Simulation summary

## LaCuGa2Al4 (space group P4/mmm)
HSE06 results
mean density of states in a window of roughly ±0.2 eV centred on EF: 0.206 states/eV per atom
shear modulus (VRH average): 46.85 GPa
polycrystalline Young's modulus (Hill): 118.5 GPa
elastic stiffness c11: 115.9 GPa
elastic stiffness c12: 63.78 GPa
elastic stiffness c13: 59.28 GPa

## BaFe2C2 (space group I4/mmm)
HSE06 results
mean density of states in a window of roughly ±0.2 eV centred on EF: 0.215 states/eV per atom
shear modulus (VRH average): 79.81 GPa
polycrystalline Young's modulus (Hill): 199.8 GPa
elastic stiffness c11: 391.1 GPa
elastic stiffness c12: 73.74 GPa
elastic stiffness c13: 43.63 GPa

## CaGeIn4O8 (space group R3m)
TM results
remark: doubtful: it includes the strain energy of another functional's geometry
formation energy from the elements: -1.81 eV per atom

## Li2TlAsO4 (space group I-42m)
r2SCAN results
ε(0): 12.0

## Bi2O2S (space group Fmmm)
r2SCAN results
ω_max(Γ) of the simulation cell: 507.1 cm-1

## Zr2N2Te (space group P63/mmc), (0001) in-plane biaxial strain of +2%
r2SCAN results
volume: 17.2 Å3/atom

## orthorhombic tridymite (SiO2) (space group C2221), (100) in-plane biaxial strain of +2%
PBEsol results
strain energy per atom: 3.183 meV/atom
avg. in-plane stress (+ = tension): 1.673 GPa

## MgSiO3 (space group C2/m), (001) in-plane biaxial strain of +0.8%
HSE06 results
calculated Eg (direct): 6.739 eV
measured: unstrained MgSiO3 (enstatite, Pbca): band gap = 8.8 eV (300 K, normal-incidence specular reflectance)

## Ni3S (space group Cmcm), +4.5% biaxial strain in the (001) plane
r2SCAN results
mean density of states in a window of roughly ±0.2 eV centred on EF: 1.065 states/eV per atom
strain energy per atom: 26.73 meV/atom
avg. in-plane stress (+ = tension): 7.995 GPa

## InGa4Bi5 (space group I-4m2)
PBEsol results
K0: 40 GPa

## LaTiNO2 (space group I212121)
r2SCAN results
softest optical mode frequency at q = 0 (negative if unstable): -60.50 cm-1
average electronic part of the relative permittivity: 7.710
long-wavelength refractive index n∞ averaged over polarisation directions: 2.777

## wurtzite BP (space group P63mc), +2.25% biaxial strain in the (11-20) plane, other dimensions held
PBEsol results
remark: without LO-TO splitting
top zone-centre optical mode: 787 cm-1
measured: unstrained BP (zinc blende, F-43m): highest zone-centre phonon = 794 cm⁻¹ (300 K, Raman scattering)